DFT results

* monoclinic Cs2H4AsPO8 [Pm]: r²SCAN+D3(BJ) computed band gap 5.1 eV
* monoclinic ordered Sb2Se1.5Te1.5 [C2/m], (010) surface plane, 6.2 Å film: PBEsol surface energy 0.5 J/m2
* HfSn2, thin (0001)-oriented layer, about 13 Å thick, with Pb for the outermost Sn: r2SCAN work function 4.0 eV
* LiH2OBr [Cmcm], I substituting for Br, 1 in 8: PBE+D3(BJ) (remark: doubtful: it includes the strain energy of another functional's geometry) substitution energy 0.6 eV
* AlB2-type NbB2 [P6/mmm], neutral N interstitial, 24-atom cell, Nb-rich: MACE-MPA-0 (machine-learned potential) formation energy 3.3 eV
* α-GeSe, nanosheet, 1 layer: rev-vdW-DF2 ionization potential 4.7 eV [experimental value: GeSe (orthorhombic layered, Pnma): ionisation energy 5.48 eV (XPS)]
* orthorhombic ordered Sn0.5Si0.5O2 [C222_1]: MACE-MPA-0 (machine-learned potential) volume 18 Å³/atom
* rock salt KI, (001) surface plane, 14.4 Å film: HSE06@PBE computed smallest direct gap 4.801 eV [experimental value: bulk KI (rocksalt, Fm-3m): band gap 6.3 eV (80 K, direct, Γ15(3/2)-Γ1 interband threshold, optical absorption)]
* TiTaGe2Si2 [C2]: PET-OMAD-S (machine-learned potential) formation energy -0.5 eV/atom
* rhombohedral InAlO3 [R3c], (11-20) surface plane, 10.3 Å film: HSE06@PBE computed band gap 3.4 eV
* Ca2TiRuO6 [P4/mmm]: PBE formation energy -2.4 eV/atom
* L10 NiFe [P4/mmm], neutral Fe vacancy, under -4.5% of biaxial strain in the (001) plane, 32-atom cell, Fe-rich: PBEsol formation energy 1.6 eV
* Ni2Cu3 [R-3m], (10-11) surface, 8.6 Å film: PBEsol mean distance to the nearest neighbour 2.418 Å, distance between the film's outermost nuclei 7.697 Å, shortest distance between two atoms 2.354 Å
* WHfSTe3, neutral Te antisite on the S site in a sheet, 36-atom cell, from the pure elements: PBEsol formation energy 1.4 eV
* fluorite-type LuH2 [Fm-3m], (110) surface, 3.5 Å film: PBEsol surface energy 1.3 J/m2
* tetragonal In2Te5 [I4/m]: PBE+D3(BJ) elastic constant C44 13.55 GPa, Poisson's ratio (Hill average) 0.206, longitudinal speed of sound in a polycrystal 2.714 km/s, transverse speed of sound in a polycrystal 1.651 km/s, elastic Debye temperature 167.6 K
* HfTa4C5 [C2/m], (100) surface, 18.2 Å film: PBEsol density of states within about 0.2 eV of the Fermi level 0.330 states/eV per atom
* orthorhombic LiAuTe [Fddd], Mg replacing Au, 1 in 8: r2SCAN substitution energy -0.8 eV
* trigonal InAl2As3 [P3m1], (11-20) surface plane, 8.2 Å film: r2SCAN ionization potential 5.5 eV
* monoclinic ordered ZrSe1.5S0.5 [Cm], nanosheet, 2 layers: PBE+D3(BJ) electron effective mass 0.38 m_e
* tetragonal La2FeCoSi2 [P-4m2], neutral Si antisite on the Fe site, 24-atom cell: PBE mean outward shift of the defect site's first shell of neighbours 0.115 Å, largest shift of a host atom 0.123 Å
* Ti [Fm-3m], (001) surface, 12.3 Å film: WC (remark: doubtful: it includes the strain energy of another functional's geometry) surface energy 1.8 J/m2 [experimental value: Ti (phase not stated): mean surface energy 1.69 J/m² (solid-vapor, at the melting point)]
* monoclinic BiSb3Se3Te3 [Cm]: SCAN (remark: doubtful: the gap is so narrow that the bands may be crossed or inverted) computed smallest direct gap 0.145 eV
* trigonal SiGe5C6 [P31m], (10-10) surface plane, 4.8 Å film: HSE06 computed band gap 0.6 eV
* BC8 Si, (110) surface plane, 7.0 Å film, hydrogen-capped: rSCAN (remark: doubtful: it includes the strain energy of another functional's geometry) surface energy relative to the bulk and H2 molecules -0.012 J/m²
* orthorhombic tridymite (SiO2) [C222_1], (110) surface plane, 13.2 Å film: PBE mean distance to the nearest neighbour 1.593 Å, distance between the film's outermost nuclei 12.03 Å, shortest distance between two atoms 1.535 Å
* hexagonal HfC [P6_3mc], neutral missing Hf atom (site 1 of 2), 32-atom cell: PBE mean outward shift of the defect site's first shell of neighbours 0.158 Å, largest shift of a host atom 0.236 Å
* ScInAl2O6 [R3], Y substituting for Sc, 1 in 4: PBE substitution energy 0.0 eV
* chalcopyrite CuGaSe2: LDA (remark: doubtful: it includes the strain energy of another functional's geometry) formation energy -0.4 eV/atom [experimental value: formation enthalpy -316.6 kJ/mol]
* AlN, neutral N-on-Al antisite in a sheet, 32-atom cell: PBE height between the outermost atoms 0.000 Å, mean outward shift of the defect site's first shell of neighbours -0.352 Å, largest shift of a host atom 0.352 Å
* CsCl, thin (001)-oriented layer, about 14 Å thick: PBEsol electron affinity 1.1 eV
* fcc Cu: PBEsol density of states within about 0.4 eV of the Fermi level 0.316 states/eV per atom, shear modulus (Hill average) 58.44 GPa, Young's modulus (Hill average) 156.8 GPa, elastic constant C11 203.9 GPa, elastic constant C12 145.6 GPa, elastic constant C44 92.81 GPa [experimental value: shear modulus 48.3 GPa (293 K, isotropic aggregate), Young's modulus 125 GPa (fcc, 298 K), C11 170 GPa (fcc, single crystal, listed beside 0 K calculations), C12 122.1 GPa (single crystal, 298 K), C44 75.8 GPa (fcc, single crystal, 298 K)]